Calculations on GeN$_{4}$Si$_{2}$ (Pm) (under uniaxial strain of -3% in the [001] direction, other dimensions fixed) with AM05 yield a hole effective mass m$_{h}$* harmonically averaged over directions of 1.164 m_0. With PET-OMat-S+D3(BJ) (machine-learned potential), we obtain for Cl$_{3}$NbO (P$\bar{4}$2$_{1}$m) an atomic volume of 23 Å3/atom. Experiment gives it a volume of 23.43 Å³/atom (diffraction). Calculations on CNV$_{2}$ (P$\bar{3}$m1) (under uniaxial strain of +2% in the [0001] direction, other dimensions fixed) with PBEsol yield an average nearest-neighbor distance ⟨d$_{NN}$⟩ of 2.083 Å, a smallest first-neighbour distance of vanadium of 2.075 Å and a d$_{max}$ from V to its first coordination shell of 2.095 Å. With PBEsol, we obtain for NiSiV (F$\bar{4}$3m) (constrained to the TaNiSi lattice) (remark: without LO-TO splitting) a maximum zone-center phonon frequency (no LO-TO splitting) of 277 cm-1.